Crystal & Symmetry & Case & Theory & Remark & Theoretical band gap [eV] & measured \\
\hline
CuAgGa$_{2}$O$_{4}$ & P3m1 & 1 + 1 superlattice & HSE06 & - & 0.00 & - \\
Mo$_{2}$W$_{2}$SeTe$_{7}$ & Pm & 2 + 2 superlattice & HSE06@PBE & - & 1.13 & - \\
CsRbCu$_{2}$S$_{4}$ & Amm2 & 1 + 1 superlattice & r²SCAN & - & 1.04 & - \\
WSeTe & - & freestanding sheet, two layers, parallel, Te over Se & HSE06 & - & 1.28 & - \\
GaAlAs2 & P3m1 & - & GW (G0W0@PBE) & - & 1.55 & - \\
Sn$_{2}$Pb$_{2}$S$_{2}$SeTe & Pm & 2 + 2 superlattice & PBEsol & doubtful: the cells may differ in a second way, such as a distortion that only some of them made, so their differences needn't come from the stated change & 0.21 & - \\
Li$_{2}$MgGeO$_{4}$ & C2/m & - & HSE06@PBE & - & 5.27 & Li2MgGeO4 (orthorhombic Pmn2_1, Pmn21): band gap = 5.47 eV (powder, 300 K, diffuse reflectance spectroscopy) \\
YCl & - & freestanding sheet, two layers, parallel, Cl over Cl & vdW-DF2 & - & 0.00 & - \\
BaSrCa$_{2}$N$_{2}$Cl$_{2}$ & R3m & 1 + 1 superlattice & WC & - & 1.52 & - \\
MgSO & R3m & - & PBE & - & 0.00 & - \\
MoWSe$_{2}$Te$_{2}$ & P$\bar{6}$m2 & 1 + 1 superlattice & HSE06@PBE & - & 1.09 & - \\
GaS & - & freestanding sheet & LDA (VWN) & - & 2.41 & - \\
In$_{2}$GaAlAs$_{2}$P$_{2}$ & Pm & 4 + 4 superlattice & PBEsol & - & 0.53 & - \\
TiO$_{2}$ (anatase) & - & - & LDA & - & 2.02 & band gap = 3.23 eV (anatase) \\
CdBr$_{2}$ & - & freestanding sheet, two layers, turned 180°, Br over Br & r2SCAN+D3(BJ) & - & 3.81 & - \\
In$_{2}$AlGaO$_{6}$ & P$\bar{3}$m1 & 2 + 2 superlattice & PBEsol & - & 1.68 & - \\
Zr$_{2}$Sn$_{2}$S$_{4}$SeTe$_{3}$ & Cm & 1 + 1 superlattice & r²SCAN & - & 0.00 & - \\
Al$_{2}$B$_{2}$N$_{2}$AsP & P3m1 & 1 + 1 superlattice & PBE & - & 0.39 & - \\
SbBiSeTe$_{2}$ & - & freestanding sheet, two layers, parallel, Te over Se & PBE+D3(BJ) & - & 0.42 & - \\
WSSe & - & freestanding sheet, two layers, parallel, Se over a hollow & LDA (VWN) & - & 1.04 & - \\
AlAsS$_{2}$Se$_{2}$ & P$\bar{4}$ & - & LDA & - & 1.03 & - \\
PbBr$_{2}$ & P4$_{2}$/mnm & - & GW (G0W0@LDA) & - & 3.77 & PbBr2 (Pnma): band gap = 4.1 eV (8 K, two-photon excitation spectroscopy) \\
Ni$_{4}$SbPAs$_{2}$ & Pmm2 & 2 + 2 superlattice & PBEsol & - & 0.00 & - \\
CsCuS$_{2}$ & Cmcm & - & HSE06 & - & 1.70 & - \\
TaNbAsP & Imm2 & - & r²SCAN & - & 0.00 & - \\
WS2 & - & sheet, two layers, parallel, S over S & HSE06@PBE & - & 2.21 & - \\
MoSe$_{2}$ & - & freestanding sheet, two layers, turned 180°, Se over Mo & rev-vdW-DF2 & - & 1.16 & - \\
LaAgO$_{2}$ & R$\bar{3}$m & - & B3LYP & - & 4.71 & - \\
CaLaPbSn$_{5}$ & Pmm2 & 1 + 1 superlattice & PBE & - & 0.00 & - \\
polar orthorhombic HfO$_{2}$ & Pca2$_{1}$ & - & LDA & - & 4.25 & HfO2 (phase not stated): band gap = 6.0 eV (gate oxide) \\
Li2TaNbO6 & R3 & 1 + 1 superlattice & HSE06@PBE & - & 5.46 & - \\
monoclinic Al2GaInO6 & Cm, #8 & 1 + 1 superlattice & PBEsol & - & 2.70 & - \\